DFT results

- purple plague (gold dialuminide) (space group Fm-3m, no. 225): PET-OMat-S (machine-learned potential) volume per atom 18.5 Å³/atom; vs lab value: volume 18.00 Å³/atom (diffraction)
- calcite-type magnesium carbonate: rev-vdW-DF2 volume per atom 9.6 Å³/atom; vs lab value: volume 9.29 Å³/atom (diffraction)
- wurtzite InN (space group P63mc), +0.5% uniaxial strain along [0001]: PET-OMat-S (machine-learned potential) volume per atom 16.1 Å³/atom; vs lab value: unstrained InN (P63mc): volume 15.39 Å³/atom (diffraction)
- tetragonal SrSnTe2 (space group P4/mmm, no. 123): PET-OMAD-S (machine-learned potential) volume per atom 33.7 Å³/atom
- AlBNAs (space group R3m): DFT-PBEsol volume per atom 12.4 Å³/atom
- sphalerite-type cadmium(II) selenide: bond-order (force field) volume per atom 27.6 Å³/atom; vs lab value: CdSe (P63mc): volume 28.05 Å³/atom (diffraction)
- hexagonal Li3P (space group P63/mmc): PET-OMat-S (machine-learned potential) volume per atom 14.6 Å³/atom; vs lab value: volume 14.63 Å³/atom (167 K, diffraction)
- cubic InB3N4 (space group P-43m, no. 215): DFT-PBE volume per atom 8.2 Å³/atom
- ω-zirconium (space group P6/mmm, no. 191): DFT-r2SCAN volume per atom 23.1 Å³/atom; vs lab value: Zr (Im-3m): volume 23.72 Å³/atom (diffraction)
- cubic ordered Ba0.25Sr0.75O (space group Pm-3m, no. 221): DFT-PBEsol volume per atom 18.0 Å³/atom
- cubic BAs (space group F-43m), +3.6% uniaxial strain along [111]: PET-MAD-S 1.6 (machine-learned potential) volume per atom 14.1 Å³/atom; vs lab value: unstrained BAs (F-43m): volume 13.63 Å³/atom (diffraction)
- tetragonal KRh2P2 (space group I4/mmm, no. 139): PET-OMAD-S (machine-learned potential) volume per atom 19.4 Å³/atom; vs lab value: volume 19.59 Å³/atom (diffraction)
- epsilon-titanium(II) hydride, at 5 GPa: DFT-PBEsol volume per atom 6.7 Å³/atom; vs lab value: TiH2 (I4/mmm) at ambient pressure: volume 7.25 Å³/atom (diffraction)
- trigonal AlCu (space group P3m1, no. 156): EAM (force field) volume per atom 14.4 Å³/atom; vs lab value: AlCu (C2/m): volume 14.03 Å³/atom (diffraction)
- tetragonal Hf2Ge (space group I4/mcm, no. 140): DFT-PBEsol volume per atom 18.8 Å³/atom
- tetragonal CoTi3 (space group P4/mmm, no. 123): EAM (force field) volume per atom 16.0 Å³/atom
- cubic LiZnF3 (space group Pm-3m, no. 221): DFT-PBE volume per atom 13.0 Å³/atom
- Hf2VTiN4 (space group I4/mmm): PET-OMat-S (machine-learned potential) (remark: not the ground state) volume per atom 10.7 Å³/atom
- rock-salt tin(II) selenide: rSCAN volume per atom 27.1 Å³/atom; vs lab value: volume 27.27 Å³/atom (diffraction)
- lithium fluoride: MACE-MPA-0 (machine-learned potential) volume per atom 8.6 Å³/atom; vs lab value: volume 8.17 Å³/atom (diffraction)
- calcite calcium carbonate (space group R-3c, no. 167), +1.6% (0001) biaxial strain: PET-OMAD-S (machine-learned potential) volume per atom 12.3 Å³/atom; vs lab value: unstrained CaCO3 (R-3c): volume 12.25 Å³/atom (diffraction)
- cubic TiNiSb (space group F-43m, no. 216): DFT-r2SCAN volume per atom 17.2 Å³/atom; vs lab value: volume 16.92 Å³/atom (diffraction)
- palladium, -2% (001) biaxial strain: DFT-PBEsol volume per atom 14.4 Å³/atom; vs lab value: unstrained Pd (Fm-3m): volume 14.75 Å³/atom (diffraction)
- Al2PSb (space group R3m): DFT (LDA) volume per atom 23.9 Å³/atom
- face-centered cubic elemental lead, at 4 GPa: r²SCAN+rVV10 volume per atom 28.4 Å³/atom; vs lab value: Pb (Fm-3m) at ambient pressure: volume 30.33 Å³/atom (diffraction)
- rock-salt yttrium monosulphide: DFT (LDA) volume per atom 19.8 Å³/atom; vs lab value: volume 20.65 Å³/atom (diffraction)
- trigonal Ta2VNbC2 (space group P3m1, no. 156): DFT-r2SCAN volume per atom 13.2 Å³/atom
- zinc-blende CdTe (space group F-43m), at 2 GPa: DFT-PBEsol volume per atom 32.7 Å³/atom; vs lab value: CdTe (F-43m) at ambient pressure: volume 34.01 Å³/atom (diffraction)
- cubic BaCl2 (space group Fm-3m), at 2 GPa: DFT (LDA) volume per atom 29.0 Å³/atom; vs lab value: BaCl2 (Fm-3m) at ambient pressure: volume 32.95 Å³/atom (diffraction)
- α-trimagnesium diantimonide: PBE+D2 volume per atom 25.9 Å³/atom; vs lab value: volume 26.18 Å³/atom (diffraction)
- AlBAs2 (space group P-4m2), -0.5% uniaxial strain along [100]: optB88-vdW volume per atom 18.6 Å³/atom
- trigonal InYNAs (space group P3m1, no. 156): DFT-PBEsol volume per atom 22.3 Å³/atom